Q: What does DFT (r2SCAN) give for tetragonal PrCu₂Sn₂ (P4/nmm)?
A: The cell volume per atom is 21.1 Å³ per atom.

Task: estimate the hybrid DFT (HSE06) result for rhombohedral Ba₃Cr₂S₆ (R3̄c) (temperature: 300) (remark: without scattering by spins).
Answer: HSE06 BTE lattice thermal conductivity κL in the best-conducting direction at 300 K 2.93 W/(m K), mean lattice contribution to the thermal conductivity at 300 K with all elements monoisotopic (Boltzmann equation, HSE06) 2.08 W/(m K), lattice contribution to the a-axis thermal conductivity at 300 K (HSE06 + BTE) 1.64 W/(m K), HSE06 phonon thermal conductivity in the b direction at 300 K from Boltzmann transport theory 1.64 W/(m K) and phonon thermal conductivity along c at 300 K from Boltzmann transport calculations with the HSE06 hybrid functional 2.93 W/(m K)

Q: What does r2SCAN+rVV10 give for tetragonal Zn₅TeSe₄ (I4̄m2)?
A: The shear modulus is 29 GPa and the Young's modulus (Y) is 75 GPa.

Task: estimate the DFT (r2SCAN) result for orthorhombic Zr₃RuO (Cmcm).
Answer: volumetric mass density 7.73 g/cm³, decomposition energy ΔEd (compound minus competing phases) 50 meV per atom, cohesive energy Ec 6.66 eV per atom and N(EF) 0.49 per eV per atom

Task: estimate the DFT (r2SCAN) result for tetragonal ScNiIrSi₃ (I4/mmm).
Answer: shear modulus 96 GPa and Young's modulus (Y) 241 GPa

Q: What does hybrid DFT (HSE06) give for tetragonal Na₂MgGeTe₄ (I4̄2m)?
A: The calculated minimum vertical gap between the valence and conduction bands is 0.87 eV.

Q: What does r2SCAN+U give for tetragonal Ba₃Fe₂O₆ (I4/mmm)?
A: The total magnetic moment per atom is 0.00 μB/atom.

Task: estimate the DFT (r2SCAN) result for monoclinic Cu₂ZnSiTeSe₃ (Cm).
Answer: highest principal lattice thermal conductivity (LTC) at 300 K from an r2SCAN phonon BTE calculation 5.73 W/(m K)

Q: What does r2SCAN+rVV10 give for monoclinic Rb₂InGe₄As₇ (Cm)?
A: The cell volume per atom is 27.6 Å³ per atom.

Task: estimate the r2SCAN+rVV10 result for the (102) surface of orthorhombic HfAs₂ (Pnma).
Answer: surface formation energy 1.33 J/m2

Task: estimate the DFT (r2SCAN) result for tetragonal Y₂Ir₅P₂ (P4/mmm).
Answer: total magnetic moment per atom 0.00 μB/atom

Task: estimate the DFT (r2SCAN) result for the (101̄) surface of monoclinic Ba₂W₃O₁₀ (C2/m).
Answer: surface formation energy 0.80 J/m2

Q: What does HSE06, intrinsic part, bands filled at 300 K give for cubic BiPtSe (P2₁3)?
A: The σSH (HSE06) is 312 ħ/e S/cm and the σSH (HSE06, spin ∥ spin current) is 73 ħ/e S/cm.

Q: What does DFT (r2SCAN) give for BaAg2As2 (I4/mmm)?
A: The volumetric mass density is 7.09 g/cm³, the decomposition energy ΔEd (compound minus competing phases) is 17 meV per atom, the cohesive energy Ec is 3.28 eV per atom and the N(EF) is 0.31 per eV per atom.

Task: estimate the r2SCAN, quasi-harmonic to first order result for tetragonal Nb₄CrSi₃ (I4/mcm).
Answer: average linear CTE at 300 K (r2SCAN) 6.9 10⁻⁶/K, average linear thermal expansion coefficient from 300 to 1000 K calculated with r2SCAN 7.6 10⁻⁶/K, mode-averaged Grüneisen parameter at 300 K calculated with the r²SCAN functional 1.56 and thermal pressure coefficient αK_T at 300 K calculated with r²SCAN 3.77 MPa/K

Task: estimate the r2SCAN+U result for LuCu6O8I (Fm-3m).
Answer: formation energy per atom -1.23 eV per atom

Task: estimate the DFT (PBEsol) result for HfAu (P4/nmm).
Answer: calculated E_gap 0.00 eV

Q: What does DFT (r2SCAN) give for trigonal YOF?
A: The high-frequency dielectric constant ε∞ (r2SCAN) is 3.24.

Q: What does DFT (r2SCAN) give for monoclinic CoRuSe₄ (P2₁/c)?
A: The cell volume per atom is 17.5 Å³ per atom.

Task: estimate the r2SCAN's bands fitted to HSE06's (with spin-orbit coupling) result for kesterite Cu2ZnGeS4 (I-4) (temperature: 600, bands: hse06, carriers: electrons, doping: 19).
Answer: Eg of the adopted band structure in HSE06 with spin-orbit interaction 2.00 eV

Task: estimate the optB86b-vdW result for 1T-PdS2 (P-3m1).
Answer: formation energy per atom -0.26 eV per atom
Experimentally, PdS2 (Pbca) has a formation enthalpy of -78 kJ/mol (give or take 0.044, at 298 K).

Task: estimate the hybrid DFT (HSE06) result for orthorhombic BaZn₂O₃ (Immm).
Answer: formation energy per atom -1.88 eV per atom

Q: What does r2SCAN+U+rVV10 give for double perovskite Sr₂CuTeO₆ (remark: without scattering by spins)?
A: The lattice thermal conductivity along the a axis at 300 K from the Boltzmann transport equation with r2SCAN+U is 3.55 W/(m K), the κ_lat,b (300 K, BTE, r²SCAN+U) is 3.55 W/(m K), the phonon thermal conductivity in the c direction at 300 K from the BTE with r2SCAN+U force constants is 2.82 W/(m K), the directionally averaged isotopically pure lattice thermal conductivity κ_lat at 300 K from the Boltzmann transport equation with r²SCAN+U is 3.32 W/(m K) and the largest principal value of the r2SCAN+U BTE lattice thermal conductivity tensor at 300 K is 3.55 W/(m K).

Q: What does r2SCAN+rVV10 give for BaCeN2 (P63/mmc)?
A: The cell volume per atom is 18.2 Å³ per atom.